{"compound": "Na2Ti6O13", "space_group": "#12", "method": "DFT-HSE06", "volume per atom [Å³ per atom]": 12.1, "measured": "volume 12.20 Å³/atom (diffraction)"}
{"compound": "full-Heusler Na2TlSb", "method": "DFT-HSE06", "high-frequency dielectric constant": 26.70, "lowest zone-center optical phonon frequency [1/cm]": 25, "highest phonon frequency at Γ with the non-analytical term correction [1/cm]": 159}
{"compound": "CsCoTiO4", "space_group": "#11", "method": "r2SCAN+rVV10", "volume per atom [Å³ per atom]": 14.4}
{"compound": "NbOCl3", "space_group": "#113", "method": "the Bethe-Salpeter equation (on r2SCAN's bands)", "total oscillator strength f_tot of the first bright exciton [per nm³]": 0.50, "energy of the lowest singlet exciton relative to the lowest triplet [meV]": 376.4, "f_osc (first bright exciton, optimal polarization) [per nm³]": 0.8, "lowest singlet exciton binding energy from the Bethe–Salpeter equation [eV]": 1.765, "splitting between the lowest singlet and the lowest bright exciton [meV]": 413}
{"compound": "RbK2InP2", "space_group": "#72", "method": "DFT-HSE06", "theoretical electronic band gap [eV]": 1.42}
{"compound": "MgGa", "space_group": "#123", "method": "DFT-r2SCAN", "magnetic moment per atom [Bohr magnetons per atom]": 0.00}
{"compound": "AlCr3N4", "space_group": "#221", "method": "DFT-r2SCAN", "electron effective mass for density of states calculations [mₑ]": 0.97, "smallest principal value of the conduction-band effective mass tensor [mₑ]": 0.28, "maximum directional electron effective mass [mₑ]": 0.28, "CB to CB+1 separation ΔE at the CBM k-point [eV]": 0.00, "hole density-of-states effective mass [mₑ]": 1.92, "m_h* along the lightest direction [mₑ]": 0.96}
{"compound": "Ag3CuBr4", "space_group": "#221", "method": "r2SCAN+rVV10", "magnetic moment per atom [Bohr magnetons per atom]": 0.00}
{"compound": "CaZnPb", "space_group": "P63mc", "method": "DFT-r2SCAN", "enthalpy of formation [eV/atom]": -0.49}
{"compound": "LuRh2In", "space_group": "#225", "method": "r2SCAN+rVV10", "density ρ [g/cm3]": 12.04, "ΔE vs. competing phases [meV/atom]": 8, "energy of cohesion [eV/atom]": 5.61, "N(E_F) [per eV per atom]": 0.20}
{"compound": "ThOsBN", "space_group": "#129", "method": "r2SCAN, quasi-harmonic to first order", "axial thermal expansivity (1/c)(dc/dT) at 300 K from the r2SCAN meta-GGA [10⁻⁶/K]": 5.7}
{"compound": "NiMnN", "space_group": "#123", "method": "DFT-r2SCAN", "volume per atom [Å³ per atom]": 10.1}
{"compound": "CsSnF3", "space_group": "#62", "method": "DFT-HSE06", "theoretical minimum vertical gap between the valence and conduction bands [eV]": 4.73}
{"compound": "LuBi2O4Br", "space_group": "#123", "method": "DFT-r2SCAN", "enthalpy of formation [eV/atom]": -2.15}
{"compound": "MgRhH", "space_group": "P4/mmm", "method": "phonons alone in PBEsol, at 300 K", "electron mean free path at 300 K [nm]": 24.0}
{"compound": "BiTeBr", "space_group": "#62", "method": "r2SCAN, of the electrons alone, at long wavelengths", "birefringence Δn": 0.772, "index of refraction (n)": 3.291}